At the vdW-DF2 level, ordered SnS0.75Se0.5Te0.75 (#6) (uniaxial strain ε = -1.2% along [010]) shows an electronic density of states near the Fermi level (within about 0.4 eV) of 0.314 states/eV per atom.
At the r2SCAN level, InGaO3 (R3c) (+3% uniaxial strain along [0001]) (remark: without LO-TO splitting) shows an ω_max(Γ) of 643 cm⁻¹.
According to PBEsol, corundum vanadium trioxide (#167) has a largest local spin magnetic moment μ_spin of 0.797 μ_B. Measurements on it find an ordered moment of 1.2 μB (for V).
According to MACE-MPA-0 (machine-learned potential), ordered In0.5Al0.5ScS3 (#146) (remark: without LO-TO splitting) has an ω_max(Γ) of 323 cm⁻¹.
According to PBE, GaAl5PAs5 (P3m1) (-0.75% biaxial strain in the (0001) plane) has an ε_zz (z normal to the (0001) plane) of 0.550 %.
According to HSEsol, MgHg5Se3Te3 (P3m1) has a computed bandgap energy of 0.00 eV.
According to r2SCAN, Li2VNbO6 (#225) has a mean atomic volume of 11.1 Å³ per atom.
According to RPBE, cubic Laves phase YPt2 has a computed bandgap energy of 0.00 eV. As measured, YPt2 (Fd-3m) has a band gap of 0 eV (C15, a metal, no gap).
At the PBE level, ordered Mg0.5Zn0.5O (#160) shows a mean atomic volume of 12.4 Å³ per atom.
According to AM05, κ-Fe3AlC (#221) has an electronic density of states near the Fermi level (within about 0.2 eV) of 1.150 states/eV per atom, a spin polarization around the Fermi energy of -42.24 % and a largest local spin magnetic moment μ_spin of 0.517 μ_B.
According to PBE, Au2In (#194) has a mean atomic volume of 19.7 Å³ per atom.
According to LDA, TiIn2 (#139) has a ⟨v_F⟩ of 3.780 10⁵ m/s.
According to PBE, PtMnSb (#119) (remark: not the ground state) has a mass per unit volume of 10.11 g/cm³, a mean nearest-neighbour (NN) spacing of 2.707 Å, a lattice parameter a of 4.448 Å, a lattice constant c of 6.172 Å and a mean distance d_avg of the 8 nearest atoms from the Pt site of 2.707 Å. In experiments on PtMnSb (C1b, F-43m), the density is 10.38 g/cm³ (slowly cooled from 850 C, ordered).
According to r2SCAN+D4, senarmontite (diantimony trioxide) has an electron effective mass of 0.57 mₑ.
At the PBEsol level, ordered Zr0.5Ti0.5NbN2 (#12) (uniaxial strain ε = -1% along [100]) shows an electronic density of states near the Fermi level (within about 0.2 eV) of 0.331 states/eV per atom.
According to LDA, ordered Ge1.5Si1.5N4 (#6) (-1.5% isotropic strain within the (001) plane) has an electron effective mass of 0.48 mₑ.
According to r2SCAN, Si4C (Cm) (+1% biaxial strain in the (0001) plane) has a maximum distance from C to its first-shell neighbors of 2.135 Å.
At the r2SCAN+D3(BJ) level, ordered ZnS0.5Se0.5 (#156) (at a pressure of 3 GPa) shows a computed min. direct gap of 2.231 eV.
According to PET-OMAD-S (machine-learned potential), ordered Cd0.25Hg0.25Zn0.5Se (#156) (40% unlike-species pairs, P3m1 ordering) has an energy difference ΔE with respect to the P3m1 arrangement having 20% dissimilar-atom pairs of -0.800 meV per atom.
According to PBEsol, PdPtP (#189) has an enthalpy of formation of -0.40 eV atom⁻¹.
At the TPSS level, cubic rhenium(VI) oxide (+0.5% isotropic strain within the (110) plane) shows a mean atomic volume of 13.7 Å³ per atom. When unstrained ReO3 (Pm-3m) is measured, the volume is 13.02 Å³/atom (diffraction).
According to SevenNet-0 (machine-learned potential), PdCuSn2 (Pnnm) has a G_VRH of 21.12 GPa and a Young's modulus E in the Hill approximation of 59.12 GPa.
According to Tersoff (force field), ordered Si0.5Ge0.5 (#146) has a bulk modulus of 86 GPa.
According to PBEsol, Ni2MnIn (#225) has an electronic density of states near the Fermi level (within about 0.2 eV) of 0.695 states/eV per atom, a ⟨v_F⟩ of 4.609 10⁵ m/s, a spin polarization around the Fermi energy of -34.12 % and a largest local spin magnetic moment μ_spin of 3.533 μ_B. As measured, it has an ordered moment of 3.7 μB (for Mn, 15 K, XMCD).
According to PBEsol, ordered Sn0.125Si0.875 (#38) (at a pressure of 1.5 GPa) has a mean atomic volume of 21.3 Å³ per atom.
According to PBE, barium monoferrite (BaFe2S4) (I4/m) (+2.4% biaxial strain in the (001) plane, other dimensions held) has a net magnetic moment μ of 0.00 Bohr magnetons per atom.
According to SevenNet-l3i5 (machine-learned potential), ScTiAl2O6 (#146) has an enthalpy of formation of -3.03 eV atom⁻¹.
At the PBEsol level, Zr2TiSiO8 (#65) shows an electron effective mass of 1.40 mₑ.
According to PBEsol, PbSnSSe (R3m) (-2% biaxial strain in the (0001) plane) has an E_strained − E_unstrained of 5.525 meV per atom and an average in-plane normal stress (+ tensile, − compressive) of -1.611 GPa.
According to PBE+U, Gd4AgCoO8 (#65) has a mean atomic volume of 13.6 Å³ per atom.
According to vdW-DF-cx, RuIrPtNi (#47) has an electronic density of states near the Fermi level (within about 0.2 eV) of 1.647 states/eV per atom and a ⟨v_F⟩ of 2.888 10⁵ m/s.
According to GW (G0W0@PBE), w-BN (P63mc) (+1% uniaxial strain along [0001]) has a computed min. direct gap of 10.25 eV. Experimentally, BN (hexagonal (h-BN), P63/mmc) has a smallest direct gap of 6.45 eV (film, doped, 300 K, photocurrent excitation spectroscopy).